First-principles data

Compound, Symmetry, observed, Theory, V/N [Å^3/atom]
tetragonal Pt3Ti, I4/mmm, Pt3Ti (P-3m1): volume = 14.61 Å³/atom (diffraction), r2SCAN, 15.1
tetragonal HfO4Zr, I41/a, -, r2SCAN, 11.2
rhombohedral Ir2Li3Sn3, R3m, -, r2SCAN, 16.4
monoclinic K6O7Si2, P21/c, volume = 17.05 Å³/atom (diffraction), r2SCAN, 16.9
trigonal Cl6Li2Ti, P-31m, -, r²SCAN+rVV10, 21.0
tetragonal AlInS2, I4/mcm, -, r²SCAN+rVV10, 22.3
tetragonal SnSrTl2, P4/mmm, -, r2SCAN, 29.8
InSn2Br5, I4/mcm, -, optB86b-vdW, 30.1